Computed values

crystal, space group, case, functional, remark, result, experiment
NiO (nickel oxide), "R-3m, no. 166", -, PBE, -, a-axis length 2.971 Å; lattice parameter c 7.216 Å, "a = 4.18 Å (NaCl type, rhombohedrally distorted)"
wurtzite-derived ZnSiN2, -, -, PBE, -, a-axis length 5.290 Å; lattice parameter b 6.312 Å; lattice parameter c 5.077 Å; crystallographic density Dx 4.760 g/cm3; average nearest-neighbor distance ⟨dNN⟩ 1.831 Å; separation of the closest pair of atoms 1.755 Å, "a = 5.246, b = 6.28, c = 5.022 Å (powder XRD, on the paper's own axes)"
calcite-type ScBO3, "R-3c, no. 167", -, PBEsol, -, a-axis length 4.765 Å; lattice parameter c 15.22 Å, "a = 4.75, c = 15.27 Å (calcite type)"
intermetallic Ru2Fe2PdNi3, "P4mm, no. 99", "silver replacing nickel (Ag_Ni) (site 2 of 3), 8.33% Ag-doped", PBE, -, a-axis length 2.607 Å; lattice parameter c 15.02 Å; mean distance between the dopant and its 12 nearest neighbours 2.659 Å; change in cell volume per atom 1.875 %, -
Ga, Fm-3m, -, r2SCAN, -, a-axis length 4.150 Å; crystallographic density Dx 6.477 g/cm3; average nearest-neighbor distance ⟨dNN⟩ 2.935 Å; avg. distance from Ga to its 12 NNs 2.935 Å, "Ga (complex, Cmce): density 5.91 g/cm³ (298 K)"
YCBr, "C2/m, no. 12", -, PBE+D3(BJ), -, a-axis length 6.935 Å; lattice parameter b 3.750 Å; lattice parameter c 9.930 Å, a = 6.953 Å (on the paper's own axes)
rocksalt YbO, -, -, PBE, doubtful, a-axis length 4.817 Å; average nearest-neighbor distance ⟨dNN⟩ 2.408 Å; avg. distance from O to its 6 NNs 2.408 Å, "a = 4.86 Å (NaCl type, 298 K)"
Nb3Te4 (niobium telluride), "P63/m, no. 176", -, PBEsol, -, a-axis length 10.66 Å; lattice parameter c 3.606 Å; crystallographic density Dx 7.389 g/cm3; average nearest-neighbor distance ⟨dNN⟩ 2.793 Å; separation of the closest pair of atoms 2.781 Å, "a = 10.671, c = 3.647 Å (X-ray powder diffraction)"
CdZnO2 (cadmium zinc oxide), "P3m1, no. 156", -, PBEsol, -, a-axis length 3.374 Å; lattice parameter c 16.81 Å, -
InTe (indium telluride), "P63/mmc, no. 194", -, PBE+D3(BJ), -, a-axis length 4.315 Å; lattice parameter c 17.58 Å; crystallographic density Dx 5.681 g/cm3; average nearest-neighbor distance ⟨dNN⟩ 2.824 Å; mean interlayer d-spacing 8.790 Å, "InTe (tetragonal, I4/mcm): density 6.29 g/cm³"
Ti3MoN2 (titanium molybdenum nitride), "C2, no. 5", -, r2SCAN, -, a-axis length 5.900 Å; lattice parameter b 8.593 Å; lattice parameter c 4.168 Å; crystallographic density Dx 5.938 g/cm3; average nearest-neighbor distance ⟨dNN⟩ 2.025 Å; avg. distance from Ti to its 3 NNs 2.069 Å, -
MgZn5O6 (magnesium zinc oxide), "P3m1, no. 156", -, PBE, -, a-axis length 3.285 Å; lattice parameter c 15.80 Å, -